DFT results

wurtzite GaAs in P63mc / DFT-PBE / density: 5.008 g/cm³ / mean distance to the nearest neighbour: 2.494 Å / lattice constant a: 4.066 Å / lattice constant c: 6.698 Å / mean distance from the Ga site to its 4 nearest neighbours: 2.497 Å; vs expt.: a = 3.989, c = 6.564 Å (powder); GaAs (cubic, F-43m): density 5.32 g/cm³ (298 K)